When SnSi₂O₄ (Pmc2₁) is calculated with r²SCAN, the ΔE_f is -2.05 eV per atom.

When SiGeS₄ (P1) is calculated with GGA-PBEsol, the ΔE_f is -0.51 eV per atom.

When Pb₂SnTiO₆ (P4/mmm) is calculated with r²SCAN, the theoretical smallest direct gap is 2.203 eV.

When LaTaO₄ (Pbca) (-2.4% biaxial strain parallel to (001)) is calculated with HSE, the V/N is 13.5 A^3/atom. In the lab, unstrained LaTaO4 (Pbca) shows a volume of 13.66 Å³/atom (diffraction).

When MgAg₂Zn (P4/mmm) is calculated with HISS, the electronic density of states near the Fermi level (within about 0.2 eV) is 0.241 states/eV per atom.

When KSnAs (P6₃mc) is calculated with GGA-PBEsol, the directionally averaged hole effective mass (harmonic mean) is 0.304 m_0.

When CuAlOSe (P4/nmm) is calculated with r²SCAN (remark: doubtful: it includes the strain energy of another functional's geometry), the ΔE_f is -1.25 eV per atom.

We ran r²SCAN on HfZrSi₄C₆ (Cm) and found that its theoretical bandgap is 0.67 eV.

When Ba₃Bi₂Sb₄ (C2/c) is calculated with PET-OMAD-S+D3(BJ) (machine-learned potential), the ΔE_f is -0.62 eV per atom.

We ran r²SCAN on SrLa₂Te₂F₄ (I4/mmm) and found that its elastic-constant Debye temperature T_D is 302.6 K.

We ran GGA-PBEsol on In₃Al₂P₅ (C2/m) (+2.4% biaxial strain parallel to (001)) and found that its electronic density of states near the Fermi level (within about 0.2 eV) is 0.454 states/eV per atom, its E_strain is 9.319 meV per atom and its mean in-plane stress σ_∥ (positive = tensile) is 3.303 GPa.

We ran LDA on FeCo₇ (P-6m2) and found that its magnetic moment per atom is 1.69 μB/atom.

When Cd₂SeTe (P-4m2) (under uniaxial strain of +1% in the [100] direction) is calculated with r²SCAN, the conduction-band effective mass is 0.09 m_0.

We ran rigid-ion Morse (force field) on Ba₄CaO₅ (I4/m) and found that its c44 is 19.68 GPa, its Poisson's ratio ν_H in the Hill approximation is 0.278, its v_L (polycrystal) is 4.300 km s⁻¹, its shear sound speed (polycrystalline) is 2.383 km s⁻¹ and its elastic-constant Debye temperature T_D is 294.8 K.

When Sc2Sn3N4 (P-3m1) is calculated with vdW-DF3-opt1, the electronic density of states near the Fermi level (within about 0.2 eV) is 0.140 states/eV per atom.

We ran r²SCAN on Co₂IrAl₄ (R-3m) and found that its c33 is 310.1 GPa, its c44 is 83.28 GPa, its Poisson's ratio ν_H in the Hill approximation is 0.256, its v_L (polycrystal) is 6.363 km s⁻¹, its shear sound speed (polycrystalline) is 3.646 km s⁻¹ and its elastic-constant Debye temperature T_D is 508.1 K.